When CoMnF6 in R-3 is calculated with GGA-PBEsol, the cell volume per atom is 11 Å3/atom.
We ran r2SCAN-L on cubic Laves phase TiCr2 (pressurized to 4 GPa) and found that its cell volume per atom is 13 Å3/atom. As measured, TiCr2 (P63/mmc) at ambient pressure has a volume of 14.05 Å³/atom (diffraction).
When HfZrSnSe6 in R-3 (R-3 order with 0% unlike pairs) is calculated with rev-vdW-DF2, the cell volume per atom is 26 Å3/atom.
When YNiPb in P63/mmc, hexagonal is calculated with r2SCAN meta-GGA, the cell volume per atom is 21 Å3/atom.
We ran PET-MAD-S 1.6 (machine-learned potential) on Ni3Sb4 in C2/m (at 7.5 GPa) and found that its cell volume per atom is 17 Å3/atom.
When Fe3Pd3Mn2 in Pmmm, orthorhombic is calculated with r2SCAN meta-GGA (remark: not the ground state), the cell volume per atom is 14 Å3/atom.
We ran TPSS on hexagonal niobium diboride and found that its cell volume per atom is 9 Å3/atom.
We ran r2SCAN meta-GGA on PbHfO3 (lead hafnium oxide) in I4/m, tetragonal and found that its cell volume per atom is 17 Å3/atom. In experiments on PbHfO3 (Pbam), the volume is 14.10 Å³/atom (100 K, diffraction).
When Zr3S3Se2Te in P3m1, trigonal is calculated with rev-vdW-DF2, the cell volume per atom is 24 Å3/atom.
We ran DFT-LDA on Na2CrO4 (sodium chromate(VI)) in R-3, rhombohedral and found that its cell volume per atom is 14 Å3/atom. Experiment gives Na2CrO4 (Cmcm) a volume of 13.84 Å³/atom (diffraction).
We ran r2SCAN+D3(BJ) on SnPt3Se8 in C2/m and found that its cell volume per atom is 23 Å3/atom.
We ran GGA-PBEsol on AgCdSeF in P4/nmm and found that its cell volume per atom is 17 Å3/atom.